Compound & Space group & System & Method & Remark & Result & lab value \\
\hline
Sn2SSeTe2 & P3m1 & I atom occupying a Te lattice site (site 2 of 2), 1 in 8 & DFT (LDA) & - & average DOS within approximately ±0.4 eV of the Fermi level 0.366 states/eV per atom & - \\
Hf2SnS6 & P-3m1 & Br substituting for S (site 3 of 3), 1 in 24 & r2SCAN+D3(BJ) & doubtful & net spin magnetisation per cell 0.194 Bohr magnetons; maximum local spin moment 0.030 Bohr magnetons & - \\
TiMo & Cmmm & (010) surface plane, 11.7 Å film & EAM (force field) & - & surface energy per unit area 1.8 J/m2 & - \\
Ti2Pd3 & Cmcm & (001) surface, 9.1 Å film & MEAM (force field) & - & surface energy per unit area 2.1 J/m2 & - \\
CuAu-ordered GaP0.5As0.5 & P-4m2 & neutral Ga monovacancy, 32-atom cell, from the pure elements & DFT (LDA) & doubtful: it includes the strain energy of another functional's geometry & defect formation enthalpy ΔH_f 4.0 eV & - \\
NbNBr & P3m1 & ultrathin sheet, 3 layers & DFT (LDA) & - & average DOS within approximately ±0.2 eV of the Fermi level 1.135 states/eV per atom & - \\
Hg4SeTe3 & R3m & neutral Te vacancy (site 3 of 3), 32-atom cell & DFT (PBE) & - & average outward relaxation of the first-neighbor shell around the defect 0.635 Å; largest displacement of a host atom 0.773 Å & - \\
ZrO2 & P42/nmc & (100) surface, 9.0 Å film & r2SCAN+rVV10 & - & calculated band gap 3.5 eV & bulk ZrO2 (tetragonal, P42/nmc): band gap = 5.8 eV \\
ordered NbW0.5Mo1.5 & Cmm2 & (010) surface plane, 4.5 Å film & DFT (PBEsol) & - & vacuum work function 4.5 eV & - \\
NaAlGe & P4/nmm & (100) surface plane, 6.2 Å film & DFT (PBEsol) & - & vacuum work function 3.7 eV & - \\
LiI & P63mc & (10-10) surface, 15.8 Å film & TPSS & - & E_vac − E_VBM 6.7 eV & LiI (Fm-3m): ionisation energy = 7.3 eV (photoemission threshold) \\
β-Si3N4 & P63/m & Sb atom occupying a Si lattice site, 1 in 12 & HSE03 & - & calculated max. energy gap near E_F 2.684 eV; calculated ε(lowest unoccupied) − ε(highest occupied) 0.000 eV & undoped Si3N4 (amorphous): band gap = 5.0 eV (298 K) \\
In2Ga4As5P & Cm & - & DFT (PBEsol) & - & volume per atom 24 Å³/atom & - \\
monoclinic Cr5Te8 & - & - & DFT (PBEsol) & - & magnetic moment per atom 1.1 μB/atom & CrTe1.6 (alloy, C2/m): saturation moment per atom = 0.9231 μB (saturation magnetization) \\
CsCl-type TlI & Pm-3m & neutral I vacancy, 32-atom cell & DFT (r2SCAN) & doubtful & calculated max. energy gap near E_F 2.171 eV; calculated ε(lowest unoccupied) − ε(highest occupied) 0.000 eV & undoped TlI (Cmcm): band gap = 2.8 eV \\
ordered Zr0.5Ti0.5Si & Pmn21 & (100) surface plane, 3.7 Å film & DFT (LDA) & - & vacuum work function 4.3 eV & - \\
InAg & P4/mmm & - & DFT (PBE) & - & volume per atom 21 Å³/atom & - \\
ordered Hf0.6Ti0.4N & C2/m & (100) surface plane, 4.5 Å film & DFT (PBE) & - & avg. NN distance r_NN 2.012 Å; distance between the top and bottom atomic planes of the slab 3.440 Å; shortest interatomic distance d_min 1.945 Å & - \\
ordered InSb0.25As0.75 & P-43m & - & DFT (PBE) & doubtful & ω_max(Γ) of the simulation cell 189.9 1/cm & - \\
ordered Al0.5In0.5N & R3m & - & DFT (r2SCAN) & - & unit-cell parameter a 3.301 Å; c-axis lattice parameter 16.42 Å & - \\
WSSe & - & sheet & HSEsol & doubtful & electron affinity (EA) 3.9 eV & - \\
Sc2AlN3 & Immm & (001) surface plane, 9.2 Å film & DFT (LDA) & - & electron affinity (EA) 2.8 eV & - \\
CsRbNa4B2O6 & Pmm2 & - & HSEsol & - & calculated band gap 4.6 eV & - \\
B2Te5 & I4/m & (100) surface plane, 12.0 Å film & DFT (PBEsol) & - & E_vac − E_VBM 5.1 eV & - \\